Computed values

1. CsDyCdTe3 in Cmcm: r2SCAN+rVV10 mass density 5.95 g/cm^3, energy above the lowest-energy combination of other phases -21 meV/atom; vs lab value: density 5.956 g/cm³ (orthorhombic, calculated from X-ray cell)
2. Ti3Ta2MoB4 in Amm2, (113) surface: r²SCAN specific surface energy 3.06 J m-2
3. manganese gold indium selenide (MnAu3In20Se32) in Fmm2: HSE calculated energy gap 0.00 eV
4. platinum chromium tantalum oxide (Pt2CrTaO8) in Immm: r2SCAN+U magnetic moment 0.00 Bohr magnetons per atom
5. barium triselenide in P-42_1m: HSE calculated energy gap 1.90 eV; vs lab value: band gap 1.6 eV (powder, optical absorption edge)
6. MgAl2S4 in P-3m1: r2SCAN+rVV10 shear modulus of elasticity 25 GPa, Young's modulus E 62 GPa
7. intermetallic MnNi2(001) slab in I4_1/amd, sites: 1: RPA, on RPBE's structures RPA adsorption energy of N -0.64 eV
8. BeCu2GeSe4 in I-42m, Va_{Se}^× defect: r²SCAN vacancy-induced change in total magnetic moment 0.00 Bohr magnetons
9. iron trigallide in P4_2/mnm: r2SCAN+rVV10 calculated lowest direct bandgap 0.87 eV
10. intermetallic Ni2Pt7 in P-31m: r²SCAN formation energy per atom -0.09 eV per atom
11. ordered Hg0.5Cd0.5Te in R3m, Na_{i} defect: r2SCAN+rVV10 Na–host binding energy for a single guest atom 0.62 eV, insertion voltage V_ins (one Na atom added) 0.62 V, ΔV on adding one Na atom 22.1 Å³, change in total magnetization of the cell upon insertion of one Na atom 0.00 Bohr magnetons
12. intermetallic Y4MgGa12 in Im-3m: r2SCAN+rVV10 direction-averaged CLTE at 300 K (full QHA with r2SCAN) 16.8 ppm/K, proportion of the positive part of the thermal expansion coefficient α at 300 K cancelled by phonons with Grüneisen parameter γ < 0, from the r2SCAN functional 0.00 %
13. magnesium hafnium nitride (MgHfN2) in I4_1/amd, start: r²SCAN: GW (G0W0 from r2SCAN) calculated energy gap 1.93 eV
14. silver mercury iodide (Ag2HgI2) in R-3m, atoms: as cut: G0W0 from r2SCAN bandgap calculated with G0W0 2.39 eV
15. C15 Laves phase BaPd2 in Fd-3m: r²SCAN average volume per atom 21.5 Å3/atom
16. calcium magnesium nickel oxide (Ca7Mg4NiO12) in P3m1, (10-11) surface: r²SCAN specific surface energy 0.75 J m-2
17. barium platinum germanide (Ba2Pt5Ge3) in Ibam, (100) surface: RPBE (remark: on (100), next to Ba and Pt) RPBE energy barrier for O2 dissociation from the molecularly adsorbed state 0.387 eV, final-state energy E_FS for O2 dissociation (adjacent fragments, RPBE) -4.24 eV, transition-state energy E_TS for dissociative adsorption of O2 with the RPBE functional -2.04 eV
18. lutetium zinc nitride (LuZn3N3) in P6_3/mmc: HSE calculated lowest direct bandgap 1.70 eV
19. intermetallic MgNi47Cu16 in I4/mmm: r²SCAN (remark: the magnetic order is undecided) magnetic moment 0.40 Bohr magnetons per atom
20. In2BiTe in P-3m1: r²SCAN average volume per atom 38.3 Å3/atom
21. indium gallium telluride (InGa2Te3) in C2/m: mBJ calculated E_g^dir − E_g (mBJ) 0.02 eV
22. Ga16WTe8Se31 in Cm, (10-1) surface: r²SCAN (remark: may be polar) specific surface energy 0.20 J m-2
23. intermetallic CsK4Bi4 in C2/m: r2SCAN+rVV10 average volume per atom 42.9 Å3/atom
24. calcium platinum oxide (CaPt3O6) in Cmmm: the study of doping limits (r2SCAN, against HSE06's band edges) upper limit of the Fermi level under n-type doping, measured down from the CBM -0.113 eV, E_F − E_V at the p-type doping limit -1.14 eV